DFT results

Calculations on CrIr (P4/mmm) with PBEsol+DMFT yield a largest lasting moment of a d shell in the paramagnet of 0.528 μB, a largest instantaneous moment of a d shell of 2.109 μB and a mass enhancement of the quasiparticles of 1.444.
With DFT-PBEsol, we obtain for Zn2HgTe3 (P1) (-2.4% uniaxial strain along [001]) an energy relative to the unstrained cell of 2.864 meV/atom and a uniaxial stress, positive in tension of -1.420 GPa.
Calculations on FeIn4 (Im-3m) with TPSS yield an energy of formation of 0.1 eV per atom.
With HISS, we obtain for C13H9NSe (P212121) (at 2 GPa) a calculated band gap of 3.3 eV.
With DFT-PBEsol, we obtain for D88 Mn5Ge3 (-2.4% biaxial strain in the (0001) plane) a density of states within about 0.4 eV of the Fermi level of 0.890 states/eV per atom, a spin polarisation near the Fermi level of -4.86 %, a largest spin moment on one atom of 2.722 μB, an energy relative to the unstrained cell of 20.17 meV/atom and a mean in-plane stress, positive in tension of -10.11 GPa. In experiments on unstrained Mn5Ge3 (hexagonal D8_8 Mn5Si3-type, P63/mcm), the ordered moment is 2.6 μB (for Mn, magnetometry).
Calculations on IrPtNi2Al4 (I4mm) (+3% uniaxial strain along [110]) with DFT-r2SCAN yield a mean transverse strain of -1.346 %.
Calculations on RbKHgSb (P63mc) with PET-OMAD-S (machine-learned potential) yield a bulk modulus of 15 GPa.
With DFT-HSE06, we obtain for Nb3W2Mo4 (P-3m1) a calculated band gap of 0.0 eV.
With DFT-r2SCAN, we obtain for MoCo4Al5 (P4/mmm) (-2.4% biaxial strain in the (001) plane) a calculated band gap of 0.0 eV.
With BEEF-vdW, we obtain for Sr2HfIrO6 (C2/m) a net moment of 0.1 μB per atom.
Calculations on SiSeS (P4/mbm) with DFT (LDA) (remark: doubtful: it includes the strain energy of another functional's geometry) yield an energy of formation of 0.1 eV per atom.
With DFT-r2SCAN, we obtain for Hf2CoN2 (I4/mmm) (remark: doubtful) a net moment of 0.2 μB per atom.
With DFT (LDA), we obtain for Fe3SnS2 (P63/mmc) a bulk modulus of 59 GPa.
With HSE12s+SOC, we obtain for VS2H (R3m) (on the lattice of TaS2H) a calculated smallest direct gap of 1.740 eV.
Calculations on HfV2WO10 (P4) (at 10 GPa) with DFT-PBEsol yield an onset of strong absorption (10 per μm) of 3.065 eV, a refractive index at 589 nm of 2.951, an extinction coefficient at 589 nm of 0.211 and a refractive index at 193 nm of 1.995.
With DFT-HSE06, we obtain for CoPb (C2/m) a density of states within about 0.2 eV of the Fermi level of 0.404 states/eV per atom.
Calculations on SrGa2P2 (P63/mmc) with optB88-vdW yield a calculated smallest direct gap of 0.246 eV.
Calculations on Bi6TeO12 (R-3) with SevenNet-l3i5 (machine-learned potential) yield an elastic constant C44 of 27.43 GPa, a Poisson's ratio (Hill average) of 0.344, a longitudinal speed of sound in a polycrystal of 3.764 km/s, a transverse speed of sound in a polycrystal of 1.835 km/s and an elastic Debye temperature of 244.7 K.
Calculations on magnesium germanium nitride (R-3m) with DFT (LDA) yield a volume of 9 Å³ per atom.
With DFT-r2SCAN, we obtain for LaCoGe (I41md) an elastic constant C33 of 141.7 GPa, an elastic constant C44 of 24.98 GPa, a Poisson's ratio (Hill average) of 0.357, a longitudinal speed of sound in a polycrystal of 4.388 km/s, a transverse speed of sound in a polycrystal of 2.071 km/s and an elastic Debye temperature of 252.0 K.
With DFT-PBEsol, we obtain for Ag6ZnGa (P-6m2) (at 6 GPa) (remark: doubtful: the k-mesh, or the interpolation on it, may be too coarse) a density of states within about 0.2 eV of the Fermi level of 0.269 states/eV per atom.
Calculations on Hf2TlC (P63/mmc) with DFT-HSE06 yield a density of states within about 0.2 eV of the Fermi level of 0.168 states/eV per atom.
With SevenNet-l3i5 (machine-learned potential), we obtain for LaAu2O4 (I41/a) an energy of formation of -1.4 eV per atom.
Calculations on Cu4CoSi2S7 (C2) with WC (remark: not the ground state) yield a net moment of 0.2 μB per atom.